| compound | symmetry | case | method | result | measured |
|---|---|---|---|---|---|
| Pb2ZrTiO6 | Pm | neutral Pb vacancy, 30-atom cell | PBEsol | mean outward NN displacement Δr around the defect 0.209 Å; maximum displacement of a host atom from its unrelaxed position 0.784 Å | - |
| Cu3CdAl8 | Cmmm | neutral Cd-on-Al antisite (next to 5 Al, 2 Cd and 2 Cu), 24-atom cell, from the pure elements | PET-OMat-S (machine-learned potential) | ΔEf 0.5 eV | - |
| SnTi₂ZrTe₈ | P2/m, No. 10 | - | PBE+D3(BJ) | mean interlayer d-spacing 6.378 Å | - |
| NiAs-type ZrTe | - | - | PBEsol | unit-cell edge length a 3.691 Å; c lattice constant 7.864 Å; density ρ 7.835 g/cm³; average nearest-neighbor distance 2.899 Å; closest atom–atom distance 2.899 Å | a = 3.962, c = 6.693 Å (diffraction) |